First-principles data

Q: What does r2SCAN meta-GGA give for LiMn2N3 (space group Cmc21)?
A: The largest atom-resolved magnetic moment is 2.55 μ_B, the magnetisation μ0M is 0.00 T, the absolute value of the spin polarization at EF is 0.00 % and the lowest energy among non-FM spin configurations, referenced to FM is -12 meV per magnetic atom.

Task: estimate the r2SCAN meta-GGA result for Co4Cu3CaO12 (space group Im-3, cubic).
Answer: atomic volume 8.8 Å³ per atom

Task: estimate the r2SCAN meta-GGA result for PbSc2O2 (space group I4/mmm).
Answer: D_calc 6.26 g/cm3, ΔE vs. competing phases 33 meV atom⁻¹, E_coh 5.99 eV/atom and density of states at the Fermi level 0.18 per eV per atom

Q: What does r2SCAN meta-GGA give for the AlSrH5 (111) surface (space group Pbcm, orthorhombic)?
A: The surface energy per unit area is 0.37 J/m^2.

Q: What does r2SCAN meta-GGA give for CsSn2As3O12 (space group R-3c, rhombohedral)?
A: The net magnetic moment μ is 0.00 μ_B/atom.

Task: estimate the r2SCAN meta-GGA result for Ni5GaAs (space group P4/mmm).
Answer: shear modulus of elasticity 85 GPa and elastic modulus 222 GPa

Q: What does r2SCAN meta-GGA give for the Ruddlesden-Popper Co2K3F7 (001) surface?
A: The surface energy per unit area is 0.25 J/m^2.

Task: estimate the r2SCAN meta-GGA result for the V2Ti3Si3 (11-22) surface (space group P63/mcm, hexagonal).
Answer: work function Φ 4.11 eV

Task: estimate the r2SCAN+rVV10 result for SnZnSbP (space group Cc, monoclinic).
Answer: formation energy -0.15 eV/atom

Task: estimate the r2SCAN meta-GGA result for GaHo2Si (space group P21/m, monoclinic) (remark: 4f moments left out; the magnetic order is undecided).
Answer: net magnetic moment μ 0.09 μ_B/atom

Q: What does r2SCAN meta-GGA give for rock-salt LuSe (space group Fm-3m)?
A: The D_calc is 9.51 g/cm3, the ΔE vs. competing phases is 48 meV atom⁻¹, the E_coh is 5.17 eV/atom and the density of states at the Fermi level is 0.47 per eV per atom.

Task: estimate the r2SCAN meta-GGA result for the (01-12) surface of CoNi (space group R-3m).
Answer: surface energy per unit area 2.23 J/m^2

Measurements on Al2K2Sb2O7 (P-3m1) find a volume of 17.00 Å³/atom (293 K, diffraction).
Q: What does the RPA on the volume (on r2SCAN's orbitals) give for Al2K2Sb2O7 (space group P-3m1, trigonal)?
A: The RPA equilibrium volume is 17.14 Å³ per atom.

Task: estimate the r2SCAN meta-GGA result for Pd5Ti3 (space group P4/mmm, tetragonal).
Answer: bulk elastic modulus 177 GPa

Task: estimate the r2SCAN meta-GGA result for the delta-Al3Ni2 (0001) surface (space group P-3m1, trigonal) (spin-restricted).
Answer: work function Φ 4.39 eV

Task: estimate the r2SCAN meta-GGA result for SrK2F4 (space group I-42d, tetragonal).
Answer: atomic volume 16.1 Å³ per atom

Q: What does r2SCAN+DMFT at 600 K with a fixed double counting, paramagnetic give for TiMnPt2 (space group I4/mmm) (double counting: fixed, bands: r2scan, kelvin: 600)?
A: The DMFT spectral gap in the paramagnetic state is 0.0 eV, the largest persistent on-site moment along one axis in the paramagnetic DMFT solution is 3.34 μ_B and the largest DMFT instantaneous on-site magnetic moment (z component) is 3.54 μ_B.

Q: What does r2SCAN meta-GGA give for Pt3Ge (space group I4/mcm, tetragonal)?
A: The formation energy is -0.31 eV/atom.

Q: What does r2SCAN meta-GGA give for Ni7Ca3B2 (space group R-3m, rhombohedral)?
A: The bulk elastic modulus is 114 GPa.

Q: What does HSE06 hybrid DFT give for Cs2BaSe2O6 (space group R-3m, rhombohedral)?
A: The theoretical energy gap is 5.59 eV.

Task: estimate the r2SCAN+rVV10 result for the ZrAsTe (010) surface (space group Immm, orthorhombic).
Answer: surface energy per unit area 0.58 J/m^2

Task: estimate the r2SCAN meta-GGA result for Zr3TiO8 (space group Fmm2).
Answer: D_calc 5.62 g/cm3 and E_coh 7.32 eV/atom

Q: What does r2SCAN (on a learned potential's structures, which DFT didn't relax again where its forces were small, with any size correction from that potential's own relaxations) give for ZnNa2O2 (space group P21/c, monoclinic) (ion: Na, by: vacancy, directions: 1)?
A: The activation energy for sodium migration by the vacancy mechanism along the most favourable path is 0.24 eV.

Q: What does r2SCAN+U give for suzukiite (VBaSi2O7)?
A: The spin-spiral energy gain over the lowest collinear state is 0.0 meV per magnetic atom, the relative reduction in the energy cost of a spin twist due to competing magnetic couplings is 100 %, the deviation from collinearity of the nearest mutually rotated spins in the spin spiral is 0.00 deg and the spin-spiral rotation angle per unit length is 0 ° per nm.